First-principles data

## tetragonal strontium zirconate, under biaxial strain of +1.2% in the (001) plane
rigid-ion Morse (force field) results
energy relative to the unstrained structure: 4.123 meV per atom
mean biaxial stress (tension positive): 3.813 GPa

## vacancy-ordered double perovskite rubidium hexaiodoplatinate, under biaxial strain of -3% in the (001) plane
HSE06 results
computed direct band gap: 0.937 eV
measured: unstrained Rb2PtI6 (Fm-3m): optical gap = 1.33 eV (powder)

## GaNbO4 (gallium niobate) (space group Cmmm)
MACE-MPA-0 (machine-learned potential) results
average volume per atom: 11.4 Å³/atom
measured: GaNbO4 (C2): volume = 12.59 Å³/atom (diffraction)

## In2B4N5As (space group Cm)
PBE results
remark: doubtful
electronic density of states near the Fermi level (within about 0.4 eV): 0.113 states/eV per atom

## SnSSe, 2D slab
PBEsol results
remark: doubtful
E_vac − E_VBM: 6.00 eV

## SiSn (space group Imm2)
HSE06 results
computed direct band gap: 0.452 eV

## 15R-SiC (space group R3m)
PBEsol results
crystallographic density Dx: 3.140 g/cc
average nearest-neighbor distance: 1.820 Å
a-axis lattice constant: 2.967 Å
unit-cell parameter c: 41.72 Å
C-site bond length averaged over the 4 nearest neighbours: 1.769 Å
measured: density = 3.21 g/cm³ (15R), a = 3.08, c = 37.82 Å (15R)

## rock-salt GeSe (space group Fm-3m)
MACE-MPA-0 (machine-learned potential) results
VRH shear modulus G: 33.24 GPa
Young's modulus (Voigt–Reuss–Hill average): 84.67 GPa
C11: 159.3 GPa
C12: 13.81 GPa
C44: 18.46 GPa